DFT results

[HSEsol] tetragonal intermetallic RhNi3Al4 (110) surface (P4/mmm), 6.1 Å film (remark: doubtful: the k-mesh, or the interpolation on it, may be too coarse): E_vac − EF = 4.92 eV
[r²SCAN] Mn5Fe2Ni3 (P4/mmm), (101) surface, 11.2 Å film: specific surface energy = 2.15 J/m^2
[LDA] orthorhombic intermetallic Ru3Rh2CoAl6 (Immm): electronic DOS in a window of about ±0.4 eV centered on the Fermi energy = 0.513 states/eV per atom
[r²SCAN] tetragonal intermetallic CaPt2GaSn (101) surface (P4/nmm), 7.9 Å film: electronic DOS in a window of about ±0.2 eV centered on the Fermi energy = 0.471 states/eV per atom
[r²SCAN-L] monoclinic Hf2TiSnS6Se2 (Cm) (remark: doubtful: it includes the strain energy of another functional's geometry): mixing energy relative to HfTiS3Se and HfSnS3Se in the Pm structure = 15.57 meV atom⁻¹
[r²SCAN-L] orthorhombic intermetallic Hf5W (Cmmm): volume per atom = 21.2 Å³ per atom
[HSE06] hexagonal intermetallic MnCu4In (10-10) surface (P6_3mc), 4.2 Å film: E_vac − EF = 4.11 eV
[HISS] Ag2HgSiSeTe3 (Cm), (010) surface, 8.8 Å film: ionization energy = 6.11 eV
[LDA] orthorhombic intermetallic TiPt2 (010) surface (Immm), 9.4 Å film: electronic DOS in a window of about ±0.2 eV centered on the Fermi energy = 0.988 states/eV per atom
[SG4] Mo3Cu4Al4 (Cm), neutral Al-on-Mo antisite (site 3 of 3), 33-atom cell: electronic DOS in a window of about ±0.4 eV centered on the Fermi energy = 0.576 states/eV per atom
[r²SCAN] NiAgF2 (R-3m), (11-20) surface, 4.4 Å film: specific surface energy = 0.81 J/m^2
[HSEsol] Ba3Sc2Cu2O5S2 (I4/mmm), Pd substituting for Cu, 1 in 4: calculated max. energy gap near EF = 2.564 eV, calculated E_gap (HOMO-LUMO) = 0.000 eV; vs measured: undoped Ba3Sc2Cu2O5S2 (I4/mmm): band gap 3.24 eV (powder, diffuse reflectance)